Computed values

Crystal & Symmetry & System & Method & Remark & Theoretical band gap [eV] & experimental value \\
\hline
SnPt$_2$U & P6$_3$/mmc & - & PBEsol+SOC & doubtful & 0.0 & band gap 0 eV (ZrPt2Al type, a metal, no gap) \\
strontium chromate(VI) & Pnma & - & r2SCAN & - & 2.8 & SrCrO4 (P21/c): band gap 2.44 eV \\
Pt$_2$CaAs & I-42d & on the lattice of BaPt2As & r2SCAN+SOC & - & 0.0 & - \\
C$_9$H$_6$FeO$_8$ & P-1 & at 0.5 GPa & HSE06+D3(BJ) & - & 3.7 & - \\
Y3Fe5O12 & Ia-3d & - & HSE06 & doubtful: the run may have ended in a false, metastable or unconverged electronic or spin state & 3.1 & band gap 3.0 eV \\
CH4N2Se & Pmc21 & on the lattice of CH4N2S & HSE06+D3 & doubtful: a control may not isolate what it is meant to, or may not be quite as described & 4.0 & - \\
gahnite (zinc aluminate) & - & +0.5% uniaxial strain along [110] & r2SCAN & - & 4.7 & - \\
TiHf$_3$S$_5$Se$_3$ & P3m1 & - & HSE06+D3(BJ) & - & 0.4 & - \\
VTiCSi & P-3m1 & - & HSE12s & - & 0.0 & - \\
Sr2Ca2SbBiO & I4mm & - & r2SCAN & - & 1.2 & - \\
Ti2WMoCo8 & P3m1 & at 6 GPa & PBEsol & - & 0.0 & - \\
Al$_4$GaB$_3$N$_8$ & P3m1 & - & N12-SX & - & 2.1 & - \\
PtSn$_2$S$_3$Se$_3$ & P3m1 & +0.8% biaxial strain in the (0001) plane & SCAN0 & - & 1.8 & - \\
Rb3SiTe3 & C2/m & - & HLE17 & - & 2.1 & - \\
Sc2BiSbSe6 & Cm & +4.5% shear strain between [001] and [010] & DD-PBE0 & doubtful: the k-points may have missed a band edge, or a crossing of bands & 1.3 & - \\
AlPd$_2$Pt & P4/mmm & on the lattice of PtPd2In & LAK & - & 0.0 & - \\
Ta$_2$Sr$_3$O$_8$ & R-3m & - & HSE06@PBE & - & 5.7 & - \\
V$_2$KS$_2$O & P4/mmm & +0.8% biaxial strain in the (001) plane & HSE06 & - & 0.0 & - \\
C$_{12}$H$_4$N$_4$S$_3$ & Pna2$_1$ & at 3 GPa & DD-r2SCANH & - & 2.1 & - \\
HgI & I4/mmm & at 2 GPa & GW (G0W0 from r2SCAN) & - & 2.2 & HgI (I4/mmm): band gap 2.37 eV (at 300 K, by optical absorption, on a single crystal) \\
Cd5ZnS2Te4 & Cm & - & HSE06 & - & 1.4 & - \\
HfCrRuAl & F-43m & +1.6% biaxial strain in the (111) plane & r2SCANh & - & 0.4 & - \\
MnBr2 & C2/m & - & HSE06 & - & 4.4 & MnBr2 (P-3m1): band gap 4.4 eV (film, 1 layer, 1.7 K, scanning tunnelling spectroscopy) \\
Al$_3$CuNi$_2$ & P3m1 & - & WC & - & 0.0 & - \\